DFT results

- orthorhombic Mg10Si3O14(OH)4 in Pnn2: DFT-r2SCAN formation energy -2.70 eV per atom; vs measured: Mg10Si3O14(OH)4 (superhydrous B, Pnnm): formation enthalpy -9328 kJ/mol, or -2.762 eV/atom (298 K, drop-solution calorimetry)
- hexagonal Laves phase YOs2: HSE06+D3 formation energy -0.29 eV per atom; vs measured: formation enthalpy -74.4 kJ/mol (powder, direct synthesis calorimetry at 1473 K)
- wolframite indium orthotantalate: BEEF-vdW isotropic shear modulus 67.3 GPa, isotropic Young's modulus 177 GPa, isotropic Poisson's ratio 0.319, elastic constant C11 237 GPa, elastic constant C12 130 GPa, elastic constant C13 132 GPa
- c-Zr3N4 in I-43d: r2SCAN+D3 lattice constant a 6.745 Å; vs measured: a = 6.74 Å (diffraction)
- KBH4 in P42/nmc: PBE0 calculated band gap 8.17 eV
- wurtzite ZnO in P63mc: RPBE elastic constant C33 186 GPa, elastic constant C44 37.2 GPa, elastic constant C66 41.3 GPa; vs measured: C33 210.9 GPa (single crystal), C44 42.5 GPa (at room temperature, on a single crystal), C66 44.29 GPa (wurtzite)
- triclinic disilver dimolybdate in P-1: RPBE (remark: it relaxed far from the starting structure) formation energy -1.45 eV per atom
- fluorite calcium difluoride: DFT-HSE06 isotropic shear modulus 41.8 GPa, isotropic Young's modulus 107 GPa, isotropic Poisson's ratio 0.285, elastic constant C11 165 GPa, elastic constant C12 42.8 GPa, elastic constant C13 42.8 GPa; vs measured: shear modulus 43.1 GPa (273.1 K, Hill average of single-crystal constants), Young's modulus 98.6 GPa (polycrystal, hot-pressed), Poisson's ratio 0.29 (cubic, polycrystal, 293 K), C11 164 GPa (cubic, single crystal, 298 K), C12 43.98 GPa (single crystal, 298 K)
- half-Heusler ErPdSb: PBE+D3 bulk modulus 101 GPa
- NaB3O5 in P21/c: RPBE calculated least direct gap 5.28 eV
- cubic cobaltosic oxide in Fd-3m: r2SCAN0 (remark: in its own antiferromagnetic order) magnetic moment 0.00 μB per atom
- orthorhombic CsYCdSe3 in Cmcm: DFT-PBEsol volume 30.6 Å³ per atom; vs measured: volume 30.91 Å³/atom (153 K, diffraction)
- Ba2EuSbO6 in Fm-3m: HSEsol calculated band gap 3.75 eV
- rock-salt VN in Fm-3m: SCAN lattice constant a 4.151 Å; vs measured: a = 4.14 Å (cF8)
- B2 RuAl in Pm-3m: vdW-DF3-opt2 bulk modulus 213 GPa; vs measured: bulk modulus 208 GPa
- orthorhombic Mn3B4 in Immm: DFT-PBE spin moment of Mn 1.66 μB; vs measured: ordered moment 0.44 μB (powder, for Mn, Mn at 4(g) site, neutron diffraction)